Simulation summary

Task: estimate the PBEsol on HSE06 bands + spin-orbit coupling result for 2H-tungsten diselenide (4.5 GPa).
Answer: electron mobility perpendicular to the c axis at 300 K 300.7 cm² V⁻¹ s⁻¹, direction-averaged hole drift mobility at 300 K 686.3 cm² V⁻¹ s⁻¹, in-plane (ab) hole mobility at 300 K 841.2 cm² V⁻¹ s⁻¹ and μ$_h$ (∥ c, 300 K) 376.3 cm² V⁻¹ s⁻¹
Experiment gives WSe2 (P63/mmc) a hole mobility of 178 cm²/(V s) (4.3e+16 carriers per cm³, in the basal plane, 295 K, Hall mobility, van der Pauw Hall effect) and a hole mobility of 200 cm²/(V s) (single crystal, 1e+17 carriers per cm³, p-type, as-grown). Experiment gives WSe2 (P63/mmc) at ambient pressure a hole mobility of 80 cm²/(V s). Experiment gives WSe2 (layered dichalcogenide, P63/mmc) at ambient pressure an electron mobility of 100 cm²/(V s) (in the basal plane, approximate).

Task: estimate the PBEsol on HSE06 bands + spin-orbit coupling result for wurtzite InN (P63mc).
Answer: electron mobility perpendicular to the c axis at 300 K 6240 cm² V⁻¹ s⁻¹, μ$_e$,∥c (300 K) 5772 cm² V⁻¹ s⁻¹, direction-averaged hole drift mobility at 300 K 54.35 cm² V⁻¹ s⁻¹, in-plane (ab) hole mobility at 300 K 57.08 cm² V⁻¹ s⁻¹ and μ$_h$ (∥ c, 300 K) 48.88 cm² V⁻¹ s⁻¹
Experiment gives it an electron mobility of 3200 cm²/(V s) (wurtzite) and a hole mobility of 30 cm²/(V s) (wurtzite, 300 K).